DFT results

Formula  Space group  System  Method  Remark  Result  experiment
monoclinic SrMoF6  C2/m, #12  -  DFT-PBEsol  -  formation energy per atom -3.0 eV per atom  -
orthorhombic Ti3Sn  Cmcm, #63  -  MACE-MPA-0 (machine-learned potential)  -  formation energy per atom -0.3 eV per atom  -
rhombohedral Hg2Zn3SSe4  R3m, #160  -  B3PW91  -  calculated band gap Eg 1.1 eV  -
MgSi2O5  Cmcm  -  DFT (LDA)  doubtful: it includes the strain energy of another functional's geometry  formation energy per atom -3.0 eV per atom  -
orthorhombic AlGaN2  Cmmm, #65  -  MACE-MPA-0 (machine-learned potential)  -  highest Γ-point phonon frequency of the simulation cell 765.0 cm^-1; excess enthalpy over a mechanical mixture of P42/mnm GaN and P42/mnm AlN -3.091 meV per atom  -
RbAuO2  Cmcm  -  r²SCAN+D3(BJ)  -  V/N 21 Å^3/atom  volume 20.89 Å³/atom (diffraction)
rhombohedral Ba4SSe3  R-3m, #166  -  DFT (LDA)  -  electron effective mass m* 0.39 mₑ  -
MgNi2AuN  P4/mmm  -  PBEsol+DMFT  -  max. long-lived d moment (PM state) 0.122 μB; max. d-shell μ_inst 1.039 μB; quasiparticle mass renormalisation 1.501  -
GaBAs2  P3m1  +1.2% biaxial strain in the (0001) plane  SCAN  -  calculated min. direct gap 0.303 eV  -
rhombohedral GaSF  R3m, #160  -  rVV10  -  lowest optical phonon frequency at Γ (imaginary shown as negative) 102.7 cm^-1  -
orthorhombic Pb2ZnSSe2  Imm2, #44  -  DFT-PBEsol  -  formation energy per atom -0.5 eV per atom  -
cubic barium iron tantalate (Ba2FeTaO6)  Fm-3m, #225  lattice parameters set to Ba2AlTaO6 values  DFT-HSE06  -  lowest optical phonon frequency at Γ (imaginary shown as negative) 136.9 cm^-1  -
trigonal Hf2NbSe2Te4  P3m1, #156  [11-20] axis strained uniaxially by +1.5%  rVV10  -  lowest optical phonon frequency at Γ (imaginary shown as negative) 18.37 cm^-1  -
rhombohedral Mg3Ga2O6  R3m, #160  biaxial ε∥ = -0.8%, (0001) plane  G0W0+BSE  -  589 nm refractive index with excitonic contributions included 1.829  -
orthorhombic ScTiB4  Immm, #71  -  DFT (LDA)  -  calculated band gap Eg 0.0 eV  -
triclinic Hg4AsP7  P1, #1  -  DFT-r2SCAN  -  electron effective mass m* 0.29 mₑ  -
Rb3AlH6  Fm-3m  -  DFT-PBEsol  -  calculated band gap Eg 2.6 eV  -
triclinic BaHfSe3  P-1, #2  -  PET-MAD-S 1.6 (machine-learned potential)  -  bulk modulus 31 GPa  -
orthorhombic BaVN3  Cmcm, #63  under an applied pressure of 8 GPa  DFT-PBEsol  without LO-TO splitting  maximum zone-center phonon frequency (no LO-TO splitting) 1256 cm^-1  -
orthorhombic GaAl2N3  Imm2, #44  -  BEEF-vdW  -  V/N 11 Å^3/atom  -
tetragonal Zn2OS  I-42d, #122  -  DFT (LDA)  -  elastic stiffness coefficient c33 151.4 GPa; elastic stiffness coefficient c44 61.71 GPa; polycrystalline Poisson's ratio ν (Hill average) 0.349; polycrystalline longitudinal sound velocity 5.788 km s⁻¹; transverse sound velocity vt of the polycrystalline aggregate 2.784 km s⁻¹; elastic Debye temperature θD 380.4 K  -
hexagonal strontium monoselenide (SrSe)  P63/mmc, #194  lattice parameters set to SrTe values  RS-DDH  -  calculated min. direct gap 3.181 eV  unstrained SrSe (Fm-3m): smallest direct gap 4.47 eV (single crystal, optical spectra)
orthorhombic Li3ClI2  Imm2, #44  -  DFT-PBEsol  -  electron effective mass m* 0.39 mₑ  -
cubic Ba2AuP  Fm-3m, #225  -  r²SCAN+D3(BJ)  -  hole eff. mass (directional harmonic avg.) 0.257 mₑ  -
orthorhombic Nb3N5  Cmcm, #63  -  r²SCAN+SOC  -  formation energy per atom -1.1 eV per atom  -
orthorhombic ZrSc2Pt3Pd3In3  Imm2, #44  -  r²SCAN+D3(BJ)  -  calculated band gap Eg 0.0 eV  -
CdSe  Fm-3m  -1.2% biaxial strain in the (110) plane  PET-MAD-S 1.6 (machine-learned potential)  -  V/N 23 Å^3/atom  unstrained CdSe (P63mc): volume 28.05 Å³/atom (diffraction)
monoclinic Sb3AsS2Se4  Cm, #8  -  DFT (LDA)  -  V/N 24 Å^3/atom  -
rhombohedral Cs4ZnSb2  R-3m, #166  -  PBEsol+SOC  -  lowest optical phonon frequency at Γ (imaginary shown as negative) 20.93 cm^-1  -
rhombohedral FrKBr2  R-3m, #166  -  PET-MAD-S 1.6 (machine-learned potential)  -  Hill-averaged shear modulus GH 7.74 GPa; modulus of elasticity (Hill average) 19.10 GPa; elastic stiffness coefficient c11 21.69 GPa; elastic stiffness coefficient c12 5.87 GPa; elastic stiffness coefficient c13 7.63 GPa; elastic stiffness coefficient c33 22.09 GPa  -
zincblende zinc(II) selenide  -  -  sX-LDA  -  calculated min. direct gap 2.305 eV  band gap 2.58 eV (298 K, direct)
RuNiZn2  P4/mmm  on the lattice of FeNiZn2  DFT-HSE06  without LO-TO splitting  maximum zone-center phonon frequency (no LO-TO splitting) 244 cm^-1  -